When Co2 Hf1 in Fd-3m, #227 is calculated with LDA (remark: without LO-TO splitting), the highest optical phonon frequency at Γ is 339 cm-1.

When PtIrCu2 in R3m is calculated with PBE, the average DOS within approximately ±0.2 eV of the Fermi level is 0.928 states/eV per atom and the Fermi velocity averaged over the Fermi surface is 3.503 10⁵ m/s.

We ran PBE on ThCr2Si2-type BaPd2As2 and found that its cell volume per atom is 21.9 Å³ per atom.

We ran HSE06 on a free-standing 2D crystal of manganese iodide and found that its net magnetization is 0.00 μB per atom.

We ran PBE on Cd2 Hg1 Te3 in C222, #21 (+3% (001) biaxial strain, out-of-plane dimension fixed) and found that its mean NN distance is 2.926 Å, its d_min(Te–first shell) is 2.924 Å and its longest Te–X distance (X = first-shell neighbor) is 2.940 Å.

In the lab, unstrained SiC (3-layer polytype, F-43m) shows a highest zone-centre phonon of 795 cm⁻¹ (Raman). When wurtzite silicon carbide (+2.4% (10-10) biaxial strain, out-of-plane dimension fixed) is calculated with PBEsol (remark: without LO-TO splitting), the highest optical phonon frequency at Γ is 775 cm-1.

When α-sodium metaaluminate is calculated with LDA, the theoretical direct band gap is 4.618 eV.

We ran optB88-vdW on ordered Ge1.5Si1.5N4 in R3, #146 (remark: doubtful) and found that its orientationally averaged effective hole mass (harmonic average) is 1.512 m_e.

When Ag1 Ti2 in I4/mmm, #139 (+3% uniaxial strain parallel to [110]) is calculated with EAM (force field), the strain energy is 2.034 meV/atom and the σ_uniaxial (tensile > 0) is 1.261 GPa.

We ran r²SCAN+rVV10 on Fe1 Li2 P2 S6 in P312, #149 and found that its largest atomic spin magnetic moment is 3.470 Bohr magnetons.

As measured, unstrained Ba1 Mg1 Na2 O8 P2 (P-3) has a = 5.304, c = 6.992 Å (diffraction). We ran PBE on Ba1 Mg1 Na2 O8 P2 in P-3, #147 (under biaxial strain of -0.75% in the (0001) plane) and found that its cell length a is 5.312 Å, its cell parameter along the c axis is 7.108 Å, its volumetric mass density is 3.800 g/cm3, its mean NN distance is 1.799 Å, its d_min(O–first shell) is 1.539 Å and its longest O–X distance (X = first-shell neighbor) is 1.559 Å.

When Al2 Mg3 N4 in C2/c, #15 (uniaxial [001] strain of +3%, laterally clamped) is calculated with PBE0, the theoretical direct band gap is 4.366 eV.

We ran MACE-MPA-0+D3(BJ) (machine-learned potential) on La2Ag2Zr3O10 in I4/mmm and found that its cell volume per atom is 14.7 Å³ per atom.

We ran MACE-MPA-0 (machine-learned potential) on Hf1 O8 Ti2 W1 in Cm, #8 (+4.5% uniaxial strain parallel to [010]) and found that its strain energy is 13.90 meV/atom and its σ_uniaxial (tensile > 0) is 7.215 GPa.

Experiment gives unstrained Fe3O4 (magnetite, Fd-3m) a saturation moment per atom of 0.586 μB (0 K). When magnetite (ferroferric oxide) in Fd-3m, #227 (under biaxial strain of +1.2% in the (001) plane) is calculated with PBEsol (remark: not the ground state), the net magnetization is 1.85 μB per atom.

We ran PBEsol on a free-standing 2D crystal of Hf1 S1 Se3 Sn1 and found that its lowest zone-center optical phonon frequency (negative if imaginary) is 40.75 cm-1.